First-principles data

rev-vdW-DF2 predicts that galena (PbS) (space group Fm-3m) has an isotropic aggregate VP of 3.633 km s⁻¹, an isotropic aggregate VS of 2.056 km s⁻¹ and a θD^el of 228.3 K. In the lab, it shows a longitudinal speed of sound of 3460 m/s, or 3.46 km/s (NaCl type), a transverse speed of sound of 1910 m/s (NaCl type) and a Debye temperature of 227 K (200 K, calorimetric).

MACE-MPA-0 (machine-learned potential) gives cubic calcium stannate an isotropic aggregate VP of 7.149 km s⁻¹, an isotropic aggregate VS of 4.035 km s⁻¹ and a θD^el of 561.8 K. In the lab, CaSnO3 (orthorhombic, Pnma) shows a longitudinal speed of sound of 6.97 km/s (polycrystal). In the lab, CaSnO3 (perovskite structure, Pnma) shows a transverse speed of sound of 3.87 km/s (polycrystal).

MACE-MPA-0 (machine-learned potential) predicts that cubic FeSiAs (space group F-43m, No. 216) has an isotropic aggregate VP of 4.401 km s⁻¹, an isotropic aggregate VS of 1.175 km s⁻¹ and a θD^el of 165.5 K.

SevenNet-l3i5 (machine-learned potential) predicts that cubic perovskite PbSnO3 (space group Pm-3m) (at 5 GPa) has an isotropic aggregate VP of 5.437 km s⁻¹, an isotropic aggregate VS of 3.044 km s⁻¹ and a θD^el of 422.9 K.

PET-OMat-S (machine-learned potential) gives cubic iron (Fe) (space group Fm-3m, No. 225) an isotropic aggregate VP of 5.169 km s⁻¹, an isotropic aggregate VS of 3.331 km s⁻¹ and a θD^el of 499.9 K. As measured, Fe (Im-3m) has a longitudinal speed of sound of 5.95 km/s (polycrystal, 295 K). As measured, Fe (phase not stated) has a transverse speed of sound of 3240 m/s (polycrystal, 293 K, isotropic, unbounded solid) and a Debye temperature of 470 K (low temperature limit).

CHGNet 0.3.0 (machine-learned potential) predicts that IrSn2 (space group Fm-3m) has an isotropic aggregate VP of 3.298 km s⁻¹, an isotropic aggregate VS of 0.669 km s⁻¹ and a θD^el of 81.28 K.

SevenNet-l3i5 (machine-learned potential) gives A15 Nb₃Si (space group Pm-3n, No. 223) an isotropic aggregate VP of 6.327 km s⁻¹, an isotropic aggregate VS of 3.333 km s⁻¹ and a θD^el of 432.4 K. Measurements on it find a Debye temperature of 310 K (A15).

DFT (PBEsol) gives cubic platinum ditelluride (PtTe₂) (space group Pa-3, No. 205) (remark: doubtful) an isotropic aggregate VP of 3.962 km s⁻¹, an isotropic aggregate VS of 1.941 km s⁻¹ and a θD^el of 223.8 K.

DFT (LDA) predicts that rock-salt indium nitride has an isotropic aggregate VP of 6.157 km s⁻¹, an isotropic aggregate VS of 3.561 km s⁻¹ and a θD^el of 508.0 K. In the lab, InN (P63mc) shows a Debye temperature of 660 K (calorimetric, fit over narrow temperature range, heat capacity Debye fit).

DFT (PBEsol) gives orthorhombic Al₂Co (space group Cmcm, No. 63) an isotropic aggregate VP of 6.808 km s⁻¹, an isotropic aggregate VS of 3.501 km s⁻¹ and a θD^el of 501.0 K.

DFT (PBE) predicts that rock-salt tin selenide has an isotropic aggregate VP of 3.855 km s⁻¹, an isotropic aggregate VS of 2.226 km s⁻¹ and a θD^el of 242.8 K. Experimentally, SnSe (Pnma) has a transverse speed of sound of 1250 m/s (ultrasonic pulse echo). Experimentally, SnSe (orthorhombic, Pnma) has a Debye temperature of 210 K (80 K). Experimentally, SnSe (α, Pnma) has a longitudinal speed of sound of 2717 m/s.

DFT (LDA) predicts that rock-salt tin monosulfide has an isotropic aggregate VP of 4.599 km s⁻¹, an isotropic aggregate VS of 2.596 km s⁻¹ and a θD^el of 301.1 K. As measured, SnS (Pnma) has a longitudinal speed of sound of 3.715 km/s (ultrasonic pulse echo) and a transverse speed of sound of 1701 m/s (ultrasonic pulse echo). As measured, SnS (orthorhombic, Pnma) has a Debye temperature of 270 K (80 K).

DFT (PBEsol) gives alpha-strontium disilicide an isotropic aggregate VP of 5.435 km s⁻¹, an isotropic aggregate VS of 2.950 km s⁻¹ and a θD^el of 345.3 K. Experimentally, it has a Debye temperature of 380 K (polycrystal, from elastic constants, quoted from Hashimoto et al.).

MACE-MPA-0 (machine-learned potential) gives cubic NbSrKSbO₆ (space group F-43m, No. 216) an isotropic aggregate VP of 5.928 km s⁻¹, an isotropic aggregate VS of 3.470 km s⁻¹ and a θD^el of 474.1 K.

PET-MAD-S 1.6 (machine-learned potential) predicts that cubic Cu₄Br₃Cl (space group Pm-3m, No. 221) has an isotropic aggregate VP of 3.659 km s⁻¹, an isotropic aggregate VS of 1.305 km s⁻¹ and a θD^el of 167.3 K.

MACE-MPA-0 (machine-learned potential) gives zinc-blende beryllium selenide (space group F-43m, No. 216) an isotropic aggregate VP of 6.008 km s⁻¹, an isotropic aggregate VS of 3.376 km s⁻¹ and a θD^el of 428.6 K.

SevenNet-l3i5 (machine-learned potential) gives spinel manganese gallate (remark: not the ground state) an isotropic aggregate VP of 6.554 km s⁻¹, an isotropic aggregate VS of 3.038 km s⁻¹ and a θD^el of 454.2 K.

DFT (LDA) predicts that cubic InLi (space group Pm-3m, No. 221) has an isotropic aggregate VP of 3.629 km s⁻¹, an isotropic aggregate VS of 2.106 km s⁻¹ and a θD^el of 266.3 K.

rigid-ion Morse (force field) gives tetragonal strontium titanate (SrTiO₃) (space group P4mm, No. 99) (remark: doubtful) an isotropic aggregate VP of 7.676 km s⁻¹, an isotropic aggregate VS of 4.368 km s⁻¹ and a θD^el of 630.2 K. In the lab, SrTiO3 (Pm-3m) shows a Debye temperature of 490 K. In the lab, SrTiO3 (perovskite, Pm-3m) shows a longitudinal speed of sound of 8.029 km/s (298 K, Hill average of single-crystal elastic constants, ultrasonic pulse) and a transverse speed of sound of 4.77 km/s (isotropic aggregate).

MACE-MPA-0 (machine-learned potential) predicts that B2 MgY (space group Pm-3m) has an isotropic aggregate VP of 4.861 km s⁻¹, an isotropic aggregate VS of 2.867 km s⁻¹ and a θD^el of 313.0 K.

MACE-MPA-0+D3(BJ) (machine-learned potential) gives B3 magnesium selenide an isotropic aggregate VP of 4.814 km s⁻¹, an isotropic aggregate VS of 2.319 km s⁻¹ and a θD^el of 261.7 K.

PET-MAD-S 1.6 (machine-learned potential) gives cubic lead selenide (PbSe) (space group Fm-3m, No. 225) (on the lattice of PbS) an isotropic aggregate VP of 3.516 km s⁻¹, an isotropic aggregate VS of 1.746 km s⁻¹ and a θD^el of 195.0 K. Experimentally, unstrained PbSe (Fm-3m) has a longitudinal speed of sound of 3200 m/s (300 K, ultrasonic pulse-echo) and a transverse speed of sound of 1750 m/s (300 K, ultrasonic pulse-echo). Experimentally, unstrained PbSe (rock salt, Fm-3m) has a Debye temperature of 153 K (ceramic, calorimetric, low-temperature heat capacity).

MACE-MPA-0 (machine-learned potential) gives FeSi-type ruthenium monosilicide an isotropic aggregate VP of 6.547 km s⁻¹, an isotropic aggregate VS of 3.767 km s⁻¹ and a θD^el of 527.5 K.

DFT (LDA) predicts that cubic molybdenum trioxide (on the lattice of OsO3) has an isotropic aggregate VP of 9.949 km s⁻¹, an isotropic aggregate VS of 5.216 km s⁻¹ and a θD^el of 744.6 K. When unstrained MoO3 (Pnma) is measured, the Debye temperature is 340 K (calorimetric, specific heat).

DFT (r2SCAN) predicts that Al3PAs2 (space group Imm2) has an isotropic aggregate VP of 6.612 km s⁻¹, an isotropic aggregate VS of 3.790 km s⁻¹ and a θD^el of 446.9 K.

GFN1-xTB (tight binding) gives wurtzite SiGe (space group P6₃mc, No. 186) an isotropic aggregate VP of 5.919 km s⁻¹, an isotropic aggregate VS of 3.250 km s⁻¹ and a θD^el of 378.4 K.

PBE+D3(BJ) gives SrGa3 (space group Pm-3m) an isotropic aggregate VP of 3.807 km s⁻¹, an isotropic aggregate VS of 2.330 km s⁻¹ and a θD^el of 272.2 K.

DFT (PBE) gives trigonal ZnCd₂Te₃ (space group P3m1, No. 156) (remark: doubtful) an isotropic aggregate VP of 3.241 km s⁻¹.

BLYP predicts that rock-salt lanthanum arsenide (space group Fm-3m, No. 225) has an isotropic aggregate VP of 4.410 km s⁻¹, an isotropic aggregate VS of 2.588 km s⁻¹ and a θD^el of 270.9 K.

DFT (PBEsol) predicts that CoCu (space group P-6m2) has an isotropic aggregate VP of 5.566 km s⁻¹, an isotropic aggregate VS of 2.794 km s⁻¹ and a θD^el of 420.7 K.

PET-MAD-S 1.6 (machine-learned potential) gives cubic Zn₂Pt (space group Fm-3m, No. 225) an isotropic aggregate VP of 3.500 km s⁻¹, an isotropic aggregate VS of 1.033 km s⁻¹ and a θD^el of 135.4 K.

MACE-MPA-0 (machine-learned potential) gives cubic Pb₄C₃Ge (space group P-43m, No. 215) an isotropic aggregate VP of 3.373 km s⁻¹, an isotropic aggregate VS of 1.712 km s⁻¹ and a θD^el of 203.6 K.